Compound, Space group, System, Method, Remark, Result, lab value
hafnium silicate, Pmmm, pressurized to 5 GPa, r2SCAN meta-GGA, -, CBM effective mass 0.65 mₑ, -
HfO3Pd, R-3, -, GGA-PBE, -, ρ 8.594 g/cm^3; average nearest-neighbor distance 2.085 Å; a-axis lattice constant 5.491 Å; c 14.78 Å; average Pd-site bond length (6 nearest neighbors) 2.276 Å, -
Br2CdCl2Zn, Cm, under biaxial strain of +3% in the (100) plane, PBE+D3(BJ), -, "calculated direct gap Eg,dir 2.970 eV", -
Hf3N8Si3, R3, uniaxial strain ε = +2.25% along [0001], GGA-PBE, -, hole effective mass (harmonic mean over directions) 2.124 mₑ; uniaxial normal stress (compression negative) 7.072 GPa, -
cobalt aluminate spinel, -, under biaxial strain of +3.6% in the (001) plane, HSE06 hybrid DFT, -, "calculated direct gap Eg,dir 5.182 eV; largest local magnetic moment (spin contribution) 2.522 μ_B", "CoAl2O4 (Fd-3m): band gap 3.9 eV (powder, nanostructure, diffuse reflectance); unstrained CoAl2O4 (spinel, Fd-3m): ordered moment 2.4 μB (powder, for Co, 1.6 K, zero-field 59Co NMR with measured hyperfine coupling)"
AlBN2, P3m1, -, GGA-PBEsol, -, "calculated direct gap Eg,dir 4.956 eV", -
Ag4AlO6V, F222, -, SevenNet-l3i5 (machine-learned potential), without LO-TO splitting, highest phonon wavenumber at q = 0 (without LO–TO splitting) 608 1/cm, -
BrTa2, C2/m, -, GGA-PBEsol, -, lowest optical-branch frequency at the BZ center (negative for an imaginary mode) -44.52 1/cm, -